Crystal; Space group; Case; Method; Remark; Result; measured
Cd2HgS2Te; P3m1; -; PBE+D3(BJ); -; formation energy per atom -0.41 eV/atom; -
Fe-Co-Ga compound Fe2Co3Ga; P4/mmm; +1.5% equibiaxial strain in (100); GGA-PBEsol; -; "D(E) averaged from about 0.2 eV below to about 0.2 eV above E_F 0.518 states/eV per atom; spin polarization near the Fermi level -30.83 %; maximum site-projected spin moment 2.737 Bohr magnetons; mean biaxial stress (tension positive) 3.585 GPa"; -
ordered Si0.5Ge0.5; P-6m2; -; MACE-MPA-0 (machine-learned potential); without LO-TO splitting; highest-frequency Γ mode without LO–TO splitting 394 cm-1; Si0.5Ge0.5 (diamond-type random alloy, Fd-3m): highest zone-centre phonon = 490 cm⁻¹ (film, 300 K, Raman scattering)
Hf3SiO8; C2/m; +2% equibiaxial strain in (010); HSE06@PBE; -; calculated lowest direct bandgap 4.486 eV; -
In3BP2As2; R3m; -; r²SCAN; -; lowest ω_opt(Γ) (< 0 if imaginary) 38.26 cm-1; -
manganese zirconium oxide (MnZrO3); R-3; with the lattice vectors of MnTiO3; GGA-PBEsol; doubtful; hole effective mass (harmonic mean over directions) 2.291 m₀; -
SnSi5Ge6; C2; +2% equibiaxial strain in (010); GFN1-xTB (tight binding); -; volume 24.2 Å³/atom; -
ordered Mg0.5Zn0.5Se; P3m1; -; PBEsol+D3(BJ); -; electron effective mass 0.14 m₀; -
Na2CoGeO4; Pmn21; -1% biaxial strain in the (100) plane; SevenNet-l3i5 (machine-learned potential); -; volume 13.6 Å³/atom; unstrained Na2CoGeO4 (Pc): volume = 13.38 Å³/atom (diffraction)
tantalum niobium carbide (Ta6NbC7); Immm; -2% equibiaxial strain in (010); PET-OMat-S (machine-learned potential); -; "E_strain 22.21 meV/atom; mean biaxial stress (tension positive) -16.70 GPa"; -
B3 silver bromide; -; -; PBE0; -; calculated energy band gap 2.66 eV; AgBr (Fm-3m): band gap = 2.5 eV (powder, UV-vis diffuse reflectance)
TiNb3C2N2; P3m1; +1% equibiaxial strain in (0001); GGA-PBE; -; "D(E) averaged from about 0.4 eV below to about 0.4 eV above E_F 0.537 states/eV per atom; E_strain 4.163 meV/atom; mean biaxial stress (tension positive) 6.054 GPa"; -
B2 nickel monoaluminide; -; -1% equibiaxial strain in (110); MS2; -; volume 11.5 Å³/atom; unstrained NiAl (Pm-3m): volume = 11.96 Å³/atom (diffraction)
ordered W0.25Mo0.75SSe; P3m1; -2% equibiaxial strain in (0001); r2SCAN+D3(BJ); -; (0001) out-of-plane strain 0.834 %; -
La4310; I4/mmm; -; GGA-PBE; -; D(E) averaged from about 0.4 eV below to about 0.4 eV above E_F 0.222 states/eV per atom; -
AgCo7O8; R-3m; -; GGA-PBE; -; volume 9.7 Å³/atom; -